Calculated properties

Task: estimate the r²SCAN result for tetragonal Fe₈Mn in I4/mmm.
Answer: volume 11.9 Å³/atom

Q: What does G0W0 from r²SCAN give for Ta5Ge3 in I4/mcm?
A: The excited-electron lifetime at 2 eV from one-shot GW is 9.5 fs, the inelastic mean free path (IMFP) of 2 eV electrons from G₀W₀ is 3.0 nm, the inelastic mean free path (IMFP) of 5 eV electrons from G₀W₀ is 0.6 nm, the quasihole lifetime at 2 eV from one-shot GW is 6.7 fs and the hole IMFP at 2 eV (G0W0) is 1.14 nm.

Task: estimate the HSE06 with spin-orbit coupling where it matters, at 300 K result for rhombohedral Ga₄ZnAs₄S in R3m.
Answer: density of states effective mass for electrons m_de with the HSE06 hybrid functional 0.09 mₑ

Task: estimate the r²SCAN, harmonic result for tetragonal In₄Ag₂Sc in P4/mmm (element: Ag, at: R).
Answer: RMS displacement of Ag along one axis at 0 K (r2SCAN) 0.0455 Å and RMS displacement of Ag along one axis at 298 K (r2SCAN) 0.120 Å

Q: What does r²SCAN give for ScAg3 in Pmmn?
A: The elastic shear modulus is 36 GPa and the Young's modulus is 97 GPa.

Q: What does r²SCAN give for monoclinic Sb₃O₄F(110) in P2/c?
A: The valence band maximum below the vacuum level is 5.65 eV.

Task: estimate the r²SCANh result for BaSn(BO3)2 in R-3.
Answer: volume 12.8 Å³/atom

Task: estimate the r²SCAN+U result for Sr8Fe8O23 in I4/mmm.
Answer: E_f -2.28 eV atom⁻¹

Q: What does DD-RSH-CAM with spin-orbit coupling give for AgC2O2 in P21/c?
A: The computed bandgap is 3.69 eV.

Q: What does r²SCAN give for monoclinic Ta₂Se₃ in P2₁/m?
A: The elastic shear modulus is 46 GPa and the Young's modulus is 114 GPa.

Task: estimate the Meep, on r²SCAN with the gap of HSE06 result for tetragonal CaB₂C₂ in I4/mcm.
Answer: wire-grid polarizer extinction ratio at 248 nm 11.9 dB and transmittance of the wire-grid polariser at a wavelength of 248 nm 55 %

Task: estimate the the bands' velocities (r²SCAN, with PBEsol's spin-orbit correction) result for tetragonal TaTi₂Ge₂ in P4/mbm.
Answer: plasma energy ħω_p (r2SCAN) 3.32 eV

Task: estimate the HSE result for orthorhombic MgLu₂S₄ in Pnma.
Answer: volume 23.6 Å³/atom
When MgLu2S4 (Fd-3m) is measured, the volume is 23.44 Å³/atom (diffraction).

Q: What does r²SCAN give for GaAlSb2 in P-4m2?
A: The magnetic moment per atom is 0.00 μ_B/atom.

Task: estimate the r²SCAN result for tetragonal sodium tetrasulfide (NaS₂) in I4̄2d.
Answer: elastic shear modulus 10 GPa and Young's modulus 25 GPa

Q: What does HSE give for orthorhombic Dy₂TeS₂ in Pnma?
A: The density is 7.01 g cm⁻³ and the signed distance to the hull of all other phases (positive above) is 98 meV/atom.

Task: estimate the r²SCAN result for tetragonal Au₆YSi₂(112) in P4/mmm.
Answer: surface energy 0.91 J/m^2

Task: estimate the linear response in r²SCAN result for cubic AlSc₃O in Pm3̄m (spin-orbit: if heavy).
Answer: λ_ep 0.41

Task: estimate the HSE result for rhombohedral GaZnPS in R3m.
Answer: magnetic moment per atom 0.00 μ_B/atom

Q: What does HSE give for orthorhombic Ba₄P₂O in Cmce?
A: The computed smallest direct gap is 1.63 eV and the computed fundamental gap including spin–orbit effects is 1.62 eV.

Task: estimate the r²SCAN+rVV10 result for Ba2RhAu in P63/mmc.
Answer: majority-minus-minority spin polarisation of the current 0.00 %, Fermi velocity (RMS average) 3.62 10⁵ m/s, smallest principal value of the plasma frequency tensor 1.68 eV, ρ × λ 54.1 10⁻¹⁶ Ω m², ρ_0λ along the optimal transport axis 41.7 10⁻¹⁶ Ω m² and (ρλ)_max (worst axis) 63.7 10⁻¹⁶ Ω m²

Q: What does r²SCAN give for monoclinic SnSr₄N₄ in P2₁/c?
A: The E_f is -0.70 eV atom⁻¹.

Task: estimate the r²SCAN result for the (110) surface of MnPd4Au3 in I4/mmm.
Answer: surface energy 1.44 J/m^2

Task: estimate the r²SCAN result for monoclinic WLa₂SrO₇(110) in P2₁/c.
Answer: surface energy 0.97 J/m^2

Task: estimate the phonons at Γ and the response to a field (r²SCAN) result for AlSb in F-43m.
Answer: zero-frequency dielectric constant ε(0) given to AMSET 11.5 and effective polar-mode energy E_po 41 meV

Q: What does TASK give for orthorhombic barium indate?
A: The computed difference between the minimum direct gap and the fundamental gap with the TASK functional is 0.00 eV.

Task: estimate the r²SCAN result for monoclinic CrFeY₂O₆(111) in P2₁/c.
Answer: surface energy 1.47 J/m^2

Task: estimate the Boltzmann equation in the hybrid HSE06 result for Gd4Te7 in P-4m2 (remark: without scattering by electrons or spins, k-mesh untested; metallic, and in good metals electrons carry most of the heat; the lattice part leaves out scattering by electrons, so may be too high).
Answer: κ_L anisotropy (max/min) at 300 K from the HSE06 phonon BTE 1.78, lowest directional lattice thermal conductivity at 300 K from the Boltzmann transport equation with HSE06 0.81 W m-1 K-1, direction-averaged lattice thermal conductivity κ_lat at 300 K from the HSE06 phonon BTE 1.23 W m-1 K-1 and directionally averaged HSE06 κ_L at 300 K with 50 nm grains 1.1 W m-1 K-1

Q: What does r²SCAN give for orthorhombic barium orthosilicate?
A: The B_0 is 80 GPa.

Q: What does r²SCAN's bands fitted to HSE06's (with spin-orbit coupling) give for monoclinic ThK₂S₃ in C2/m?
A: The energy gap E_g of the band structure used, at the HSE06+SOC level is 3.92 eV.

Q: What does r²SCAN give for orthorhombic Al₁₀Ru₂Gd in Cmcm?
A: The B_0 is 123 GPa.

Task: estimate the HSE result for monoclinic GaCuTeS in Cc.
Answer: computed smallest direct gap 1.69 eV